Computed values

With rSCAN, we obtain for monoclinic CdMg2Ge3O6 [#8] a calculated bandgap energy of 1.68 eV.
Calculations on an isolated sheet of PbO (lead monoxide) (+0.5% biaxial strain in its plane) with HSE06@PBE yield a calculated bandgap energy of 3.76 eV.
Calculations on 1T-HfS2 [P-3m1] with HSE06 hybrid DFT yield a calculated bandgap energy of 1.65 eV. In experiments on it, the band gap is 1.96 eV.
Calculations on β-silicon nitride [#176] (started as P63/m) with HSE06 hybrid DFT yield a calculated bandgap energy of 5.71 eV. Measurements on Si3N4 (amorphous) find a band gap of 5.0 eV (stoichiometric).
Calculations on orthorhombic Na2K3Cl5 [#71] (+1% uniaxial strain along [010]) with HSE06@PBE yield a calculated bandgap energy of 6.38 eV.
Calculations on cubic TiHfPb2O6 [#225] (+2% biaxial strain in the (001) plane) with DFT (PBE) yield a calculated bandgap energy of 2.27 eV.
Calculations on Al3PAsSb [P3m1] (+1.5% shear strain between [0001] and [11-20]) with PBE0@PBE yield a calculated bandgap energy of 1.74 eV.
With DFT (PBE), we obtain for rhombohedral TaBiBa2O6 a calculated bandgap energy of 2.57 eV. Experimentally, TaBiBa2O6 (R-3) has a band gap of 3.2 eV (film, 40 nm, optical absorption).
Calculations on alpha-ZrSi [Pnma] with rSCAN yield a calculated bandgap energy of 0.00 eV. In the lab, ZrSi (Pnma) shows a band gap of 0 eV (B27, metallic, no gap).
Calculations on InAlO3 [R32] with HSEsol yield a calculated bandgap energy of 3.86 eV.
With DFT-LDA, we obtain for MoReS2Se2 [P-6m2] (-1.6% biaxial strain in the (0001) plane) a calculated bandgap energy of 0.00 eV.
With r2SCAN meta-GGA, we obtain for cubic HgAgH3 [#221] a calculated bandgap energy of 0.00 eV.
Calculations on monoclinic Al3GaIn2N6 [#8] with TPSS yield a calculated bandgap energy of 1.65 eV.
Calculations on triclinic ZrHf2Ge3N8 [#1] (on the lattice of Hf2ZrSi3N8) with DFT (PBE) yield a calculated bandgap energy of 2.38 eV.
With PBE+rVV10L, we obtain for WMoN2 [P-3m1] (+1.2% biaxial strain in the (0001) plane) a calculated bandgap energy of 0.00 eV.
Calculations on orthorhombic NiMnH4 [#65] with vdW-DF-C09 yield a calculated bandgap energy of 0.00 eV.
Calculations on a sheet of In2SeS with r2SCAN meta-GGA yield a calculated bandgap energy of 1.97 eV.
With HSE06@PBE, we obtain for Al3P2As [Imm2] (+2% uniaxial strain along [001]) a calculated bandgap energy of 2.07 eV.
With PBE0@PBE, we obtain for 4H-silicon carbide (+1% biaxial strain in the (10-10) plane) a calculated bandgap energy of 3.64 eV. Measurements on unstrained SiC (4H polytype, P63mc) find a band gap of 3.26 eV.
Calculations on GaAlSb2 [R3m] (-3% biaxial strain in the (0001) plane) with HSE06@PBE yield a calculated bandgap energy of 0.97 eV.
Calculations on tetragonal In3CuAs2Se2 [#115] with r2SCAN meta-GGA yield a calculated bandgap energy of 0.00 eV.
With DFT (PBE), we obtain for HfTiC [R3m] (+1% biaxial strain in the (0001) plane, other dimensions held) a calculated bandgap energy of 0.00 eV.
With HSE06@PBE, we obtain for monoclinic BaSeTe [#9] a calculated bandgap energy of 1.05 eV.
Calculations on tetragonal SbGa2AlP4 [#115] with BLYP yield a calculated bandgap energy of 0.00 eV.